Simulation summary

r2SCAN predicts that CoNi2Sc3 (P4/mmm) (remark: doubtful) has an average volume per atom of 16 A^3/atom.
PET-MAD-S 1.6+D3(BJ) (machine-learned potential) predicts that K2LiNaSSe (Pmm2) has a lowest ω_opt(Γ) (< 0 if imaginary) of 85.19 1/cm.
HISS gives AgAlIrNb (F-43m) (remark: without LO-TO splitting) a top zone-centre optical mode of 267 1/cm.
LDA predicts that MoN6Ti5 (P4/mmm) (lattice parameters set to ZrTi5N6 values) has an electronic DOS in a window of about ±0.4 eV centered on the Fermi energy of 0.516 states/eV per atom.
PBEsol+DMFT predicts that Au2Pd2Sn (I4/mmm) (lattice parameters set to Pd2Au2Al values) has a largest persistent d-electron local moment in the paramagnet of 0.017 μB, a largest equal-time local magnetic moment of any d shell of 0.654 μB and an effective mass enhancement of 1.012.
r2SCAN gives CrTi5 (Cmmm) an electronic DOS in a window of about ±0.2 eV centered on the Fermi energy of 1.123 states/eV per atom.
r2SCAN gives Cd2SnO4 (Pbam) (+2.4% shear strain between [001] and [010]) a strain energy per atom of 1.353 meV atom⁻¹ and a stress in shear of 1.420 GPa.
TPSS gives ordered Cd0.625Hg0.375S (P3m1) a theoretical direct band gap of 0.498 eV.
r2SCAN+D3(BJ) predicts that t-elemental selenium (+1.5% uniaxial strain parallel to [1-100]) (remark: doubtful: it relaxed to a cell whose proportions differ from the given one's by over 8%) has a lowest ω_opt(Γ) (< 0 if imaginary) of 105.2 1/cm.
MS-PBEl gives Cu2Pt3W (P4/mmm) a formation energy of -0.2 eV atom⁻¹.
PET-OMAD-S+D3(BJ) (machine-learned potential) gives SrTl2O2 (R-3m) a lowest ω_opt(Γ) (< 0 if imaginary) of 41.94 1/cm, an isotropic average of the lattice thermal conductivity tensor at 300 K of 2.839 W/(m·K), a κ_lat ⊥ c at 300 K of 3.598 W/(m·K), a κL,c(300 K) of 1.322 W/(m·K) and a direction-averaged lattice contribution to the thermal conductivity at 300 K with every element isotopically pure of 2.846 W/(m·K).
MACE-MPA-0 (machine-learned potential) gives CdMgPbTe4Zn (P2/m) a formation energy of -0.4 eV atom⁻¹.
HSE06 predicts that Au2C (P63/mmc) has a lowest ω_opt(Γ) (< 0 if imaginary) of -37.06 1/cm.
PBEsol gives Cs2Ac2SeS3 (Pm) (-0.8% uniaxial strain along [100]) (remark: without LO-TO splitting) a top zone-centre optical mode of 227 1/cm.
AM05 gives Al4AsSb3 (Amm2) (remark: doubtful: it includes the strain energy of another functional's geometry) a formation energy of -0.1 eV atom⁻¹.
HSE06 predicts that CoP2RhY (I-4m2) (lattice parameters set to CaRhCoP2 values) has a theoretical E_gap of 0.0 eV.
PBEsol predicts that BaCd2LaZn2 (P-3m1) has a formation energy of -0.3 eV atom⁻¹.
r2SCAN gives CGa2V6 (Immm) (remark: doubtful: the cell is unstable against strain in DFT) an incompressibility of 199 GPa.
PBEsol gives Al2AsBi4Ga3 (Imm2) a lowest ω_opt(Γ) (< 0 if imaginary) of 29.56 1/cm.
In the lab, unstrained GeO2 (P3121) shows a volume of 13.54 Å³/atom (298 K, diffraction). PET-OMAD-S (machine-learned potential) predicts that alpha-quartz germanium oxide (P3121) (+1.5% equibiaxial strain in (0001)) has an average volume per atom of 14 A^3/atom.
HSE12 predicts that FeGeMn2 (F-43m) has a theoretical E_gap of 0.0 eV.
r2SCAN gives BeBr4Li2 (I-42m) (remark: doubtful) a hole effective mass mh* harmonically averaged over directions of 2.481 mₑ.
HSE06 predicts that Cd3HgS2Te2 (P3m1) has a formation energy of -0.5 eV atom⁻¹.
r2SCAN gives Al3NiTa2 (R-3m) a formation energy of -0.5 eV atom⁻¹.